Calculated properties

| Formula | Symmetry | Method | Formation energy [eV per atom] | observed |
|---|---|---|---|---|
| MgSb2O6 | P42/mnm | r2SCAN+rVV10 | -2.02 | formation enthalpy = -1733 kJ/mol (at 298 K, from the Gibbs energy and entropy) |
| Na$_{2}$GeSe$_{2}$ | P2$_{1}$/m | DFT-r2SCAN | -0.91 | - |